crystal & space group & case & expt. & theory & remark & result \\
\hline
TaZrMn4 & F-43m & - & - & HSE06 & - & density of states within about 0.2 eV of the Fermi level 0.274 states/eV per atom; spin polarisation near the Fermi level 62.04 %; largest spin moment on one atom 3.780 μB \\
Ga2Al3N5 & I4/mmm & under an applied pressure of 2 GPa & Al0.6Ga0.4N (alloy, wurtzite, P63mc): band gap 4.72 eV (film, 295 K, optical transmission) & LAK & - & computed band gap 3.02 eV \\
NbWSe2Te2 & P3m1 & - & - & r2SCAN+rVV10 & without LO-TO splitting & highest zone-center phonon 292 cm⁻¹ \\
W2AlC & P63/mmc & (10-10) in-plane biaxial strain of -2.25% & - & GGA-PBEsol & - & density of states within about 0.2 eV of the Fermi level 0.558 states/eV per atom; energy relative to the unstrained cell 17.82 meV/atom; mean in-plane stress, positive in tension -10.05 GPa \\
TiCoRhCu & F-43m & - & - & MACE-MPA-0 (machine-learned potential) & without LO-TO splitting & highest zone-center phonon 221 cm⁻¹ \\
Ru2PtNi & Cmmm & (100) in-plane biaxial strain of +1.6% & - & LAK & - & volume 14.2 Å³ per atom \\
W3VCN & Imm2 & (010) in-plane biaxial strain of +3% & - & PET-MAD-S 1.6 (machine-learned potential) & - & lowest optical phonon at the zone centre (negative if imaginary) 55.63 cm⁻¹ \\
NbNiCo4 & F-43m & on the lattice of NbIrCo4 & - & LDA & - & density of states within about 0.2 eV of the Fermi level 1.849 states/eV per atom; spin polarisation near the Fermi level -67.42 %; largest spin moment on one atom 1.087 μB \\
AuCd2Ga & R3m & - & - & PET-OMAD-S (machine-learned potential) & - & volume 21.1 Å³ per atom \\
TiSi3C4 & Pmm2 & (001) in-plane biaxial strain of -0.5% & - & LDA & - & energy relative to the unstrained cell 0.592 meV/atom; mean in-plane stress, positive in tension -1.783 GPa \\
Y2GaAlN4 & I-4 & - & - & SCAN & - & hole mass (harmonic mean over directions) 1.220 m_e \\
MgRh2NiC & P4/mmm & (110) in-plane biaxial strain of -1.6% & - & HSE06 & - & computed band gap 0.00 eV \\
ZrIrAgAl & F-43m & - & - & HSE06 & - & formation energy -0.60 eV per atom \\
Cs2Hg3Sn2S8 & P-1 & - & - & MACE-MPA-0 (machine-learned potential) & - & lowest optical phonon at the zone centre (negative if imaginary) 23.39 cm⁻¹ \\
TiWCu2Ge4 & P4mm & - & - & r²SCAN & - & formation energy -0.08 eV per atom \\
Si2CN4 & Aea2 & +1.5% shear strain between [001] and [100] & - & GGA-PBEsol & - & computed band gap 4.29 eV \\
fct CoPt & - & uniaxial [001] strain of +1% & CoPt (P4/mmm): ordered moment 1.7 μB (for Co, on a powder) & LDA+SOC & - & density of states within about 0.2 eV of the Fermi level 1.240 states/eV per atom; largest spin moment on one atom 1.734 μB; largest orbital moment on one atom, in size 0.090 μB \\
BaSbP & Cmmm & under an applied pressure of 4.5 GPa & - & MACE-MPA-0 (machine-learned potential) & - & volume 28.4 Å³ per atom \\
Cu2ZnI4 & I-42m & uniaxial [100] strain of -1% & - & r²SCAN & - & lowest optical phonon at the zone centre (negative if imaginary) 50.36 cm⁻¹; mean electronic relative permittivity 5.024; long-wavelength refractive index (mean over directions) 2.241 \\
In2AlGaNSb3 & Pmm2 & - & - & r²SCAN & - & density 5.547 g/cm³; mean distance to the nearest neighbour 2.414 Å; lattice constant a 4.167 Å; lattice constant b 8.633 Å; lattice constant c 5.872 Å; mean distance from Al to its 2 nearest neighbours 2.623 Å \\
Y3GaN & Pm-3m & - & - & r²SCAN & - & density 5.476 g/cm³; mean distance to the nearest neighbour 2.565 Å; lattice constant a 4.737 Å; mean distance from the Y site to its 2 nearest neighbours 2.368 Å \\
AgAu3In8 & Pm-3m & - & - & r²SCAN & - & bulk modulus 63 GPa \\
GeSi7 & P-4m2 & uniaxial [001] strain of -3% & - & r²SCAN & - & energy relative to the unstrained cell 7.478 meV/atom; uniaxial stress, positive in tension -3.796 GPa \\
ZrRhNiCu & Pmmm & uniaxial [001] strain of +4.5% & - & GGA-PBEsol & - & lowest optical phonon at the zone centre (negative if imaginary) 139.2 cm⁻¹ \\
HgMg3S4 & P-4m2 & - & - & GGA-PBEsol & - & lowest optical phonon at the zone centre (negative if imaginary) 38.25 cm⁻¹; mean electronic relative permittivity 5.110; mean lattice thermal conductivity at 300 K 3.858 W/(m K); lattice thermal conductivity across the c axis at 300 K 5.137 W/(m K); lattice thermal conductivity along the c axis at 300 K 1.298 W/(m K); mean lattice thermal conductivity at 300 K with a single isotope of each element 3.954 W/(m K) \\
Ti2Ru & Cmcm & - & - & OFR2 & - & density of states within about 0.2 eV of the Fermi level 0.767 states/eV per atom; energy relative to the P4/mmm structure -25.82 meV/atom \\
MgAgAsO4 & Cmcm & - & - & r2SCAN+D3(BJ)-ATM & - & formation energy -1.66 eV per atom \\
CdHgSeS & Cc & - & - & vdW-DF3-opt2 & - & volume 27.6 Å³ per atom \\
Ir & R-3m & - & - & TM & - & density of states within about 0.2 eV of the Fermi level 1.055 states/eV per atom; mean Fermi velocity 5.369 10⁵ m/s; energy relative to the fcc structure 58.56 meV/atom \\
V5Ru & Cmmm & - & - & HSE06 & - & formation energy -0.31 eV per atom \\
Ag2Te2Se & C2/m & - & - & r²SCAN & without LO-TO splitting & highest zone-center phonon 188 cm⁻¹ \\
CsMgRhCl6 & P312 & - & - & r2SCAN+D3(BJ) & doubtful & hole mass (harmonic mean over directions) 4.780 m_e \\